DFT results

r2SCAN0 gives MgZrF6 (P-31c) a computed band gap of 10.62 eV. r2SCAN+U gives iron sesquioxide (C2/m) a computed band gap of 1.62 eV. In experiments on Fe2O3 (α), the band gap is 2.2 eV (n-type). r2SCAN+U predicts that Mg1 Mo2 O4 (Fd-3m) has a computed band gap of 3.20 eV. HSE06 gives Ba6 Cl7 Cs3 Ge2 (P-31m) a computed band gap of 0.57 eV. PBE gives Mo1 N1 Ta1 W1 (P4/nmm) a computed band gap of 0.00 eV. r2SCAN gives B2 Eu3 O6 (R-3) a computed band gap of 0.00 eV. HSE06 predicts that F6 Mg1 Na1 Y1 (P3) has a computed band gap of 9.64 eV. PBE0 gives Ba1 F6 Pb2 (P-3m1) a computed band gap of 6.80 eV. HSE06 predicts that lutetium oxide chloride (P4/nmm) has a computed band gap of 6.54 eV. HSE06 gives Hf2 O6 Ti1 (Pca21) a computed band gap of 4.44 eV. r2SCAN predicts that Li3 Mn1 Ni4 O8 (R-3m) has a computed band gap of 0.00 eV. r2SCAN predicts that Cs1 H1 O6 P2 (C2) has a computed band gap of 6.48 eV. DD-RSH-CAM predicts that Be1 Na1 P1 (P4/nmm) has a computed band gap of 2.54 eV. r2SCAN gives Cu1 Fe3 Na2 O8 (C2/m) a computed band gap of 0.00 eV. r2SCAN+U predicts that Li4GaCr3O8 (P2/m) has a computed band gap of 3.61 eV. HSE06 predicts that F1 Li1 Se1 Sr1 (P4/nmm) has a computed band gap of 4.10 eV. r2SCAN+U predicts that F12 Li2 Mn3 (Cmm2) has a computed band gap of 0.95 eV. HSE06 gives As3 Cr3 Cs1 (P21/m) a computed band gap of 0.00 eV. r2SCAN+rVV10 gives As1 P1 (Cmc21) a computed band gap of 0.16 eV. In experiments on As1 P1 (alloy, Cmce), the band gap is 0.23 eV (FTIR absorption). r2SCAN predicts that Co7 Si6 U4 (Im-3m) has a computed band gap of 0.00 eV. r2SCAN gives Au2 Cd1 Ce1 (Fm-3m) a computed band gap of 0.00 eV. r2SCAN+U predicts that manganese hexafluorosilicate (Pnn2) has a computed band gap of 5.37 eV. r2SCAN+rVV10 predicts that Be1 Ge3 Na2 (Pmmn) has a computed band gap of 0.00 eV. r2SCAN+rVV10 gives Cr3 Mg1 O6 (R3) a computed band gap of 0.10 eV. r2SCAN gives TiNbPd (Pnma) a computed band gap of 0.00 eV. HSE06 gives B2 Li2 O5 Zn1 (P21) a computed band gap of 6.47 eV. HSE06 gives Ca1 I3 Tl1 (Pnma) a computed band gap of 3.61 eV. HSE06 predicts that Mn1 O6 Sm2 Ti1 (P21/c) (remark: 4f levels left out) has a computed band gap of 3.24 eV. HSE06 predicts that Al1 C1 La1 O1 (P4/nmm) has a computed band gap of 1.88 eV. HSE06 predicts that Ba2 Bi1 Mg1 Sb1 (Pmc21) has a computed band gap of 1.04 eV. HSE06 gives Eu1 Sn1 Zn1 (Pnma) a computed band gap of 0.00 eV. r2SCAN gives copper oxoselenite (C2/m) a computed band gap of 0.88 eV. Measurements on Cu2O(SeO3) (P213) find an optical gap of 2.5 eV (roughly, the onset of charge-transfer excitations, at 15 K, by spectroscopic ellipsometry, on a single crystal).